In4GaAs3Sb2 in R3m (at 1.5 GPa) was studied in DFT (r2SCAN), where its lattice constant a equals 4.349 Å, its lattice constant c equals 53.50 Å, its density equals 5.668 g/cm³, its mean distance to the nearest neighbour equals 2.630 Å, its shortest distance from As to its first shell of neighbours equals 2.595 Å and its longest distance from As to its first shell of neighbours equals 2.649 Å.

Within r2SCAN+D3(BJ), SnGe5P6 in Cm (at 3 GPa) is found to have a lattice constant a of 6.293 Å, a lattice constant b of 10.89 Å, a lattice constant c of 7.646 Å, a density of 4.401 g/cm³, a mean distance to the nearest neighbour of 2.335 Å and a shortest distance from Sn to its first shell of neighbours of 2.486 Å.

Within DFT (r2SCAN), AlB2N3 in P3m1 (external pressure of 2.5 GPa) is found to have a lattice constant a of 2.744 Å, a lattice constant c of 6.747 Å, a density of 3.421 g/cm³, a mean distance to the nearest neighbour of 1.589 Å, a shortest distance from B to its first shell of neighbours of 1.519 Å and a longest distance from B to its first shell of neighbours of 1.671 Å.

Within DFT (r2SCAN), NiCu2 in P-3m1 (+0.75% uniaxial strain along [11-20]) is found to have a lattice constant a of 2.492 Å, a lattice constant c of 6.134 Å, a density of 9.305 g/cm³, a mean distance to the nearest neighbour of 2.488 Å, a shortest distance from Ni to its first shell of neighbours of 2.488 Å and a longest distance from Ni to its first shell of neighbours of 2.511 Å.

Within DFT (r2SCAN), AlSb (aluminium antimonide) is found to have a lattice constant a of 6.184 Å, a density of 4.179 g/cm³, a mean distance to the nearest neighbour of 2.678 Å, a shortest distance from Sb to its first shell of neighbours of 2.678 Å and a longest distance from Sb to its first shell of neighbours of 2.678 Å. Experiment gives AlSb (F-43m) a = 6.136 Å (sphalerite, 298 K) and a density of 4.26 g/cm³ (cubic, 298 K).

Within r2SCAN+D3(BJ), Hf2S4Br3Cl in P1 is found to have a lattice constant a of 6.614 Å, a lattice constant b of 6.787 Å, a lattice constant c of 7.124 Å, a density of 4.965 g/cm³ and a mean distance to the nearest neighbour of 2.400 Å.

Within DFT (r2SCAN), CuAuCa4 in I422 is found to have a lattice constant a of 7.230 Å, a lattice constant c of 6.667 Å, a density of 4.010 g/cm³, a mean distance to the nearest neighbour of 3.130 Å, a shortest distance from Cu to its first shell of neighbours of 3.130 Å and a longest distance from Cu to its first shell of neighbours of 3.334 Å.

Within hybrid DFT (HSE06), Cu2SiSe3 in Cc is found to have a lattice constant a of 6.710 Å, a lattice constant b of 11.84 Å, a lattice constant c of 6.680 Å, a density of 5.156 g/cm³, a mean distance to the nearest neighbour of 2.320 Å and a β of the conventional cell of 107.9 °. When it is measured, a = 6.669, b = 11.797, c = 6.633 Å (single crystal, single-crystal X-ray diffraction, on the paper's own axes) and the density is 5.237 g/cm³ (β, monoclinic, X-ray density).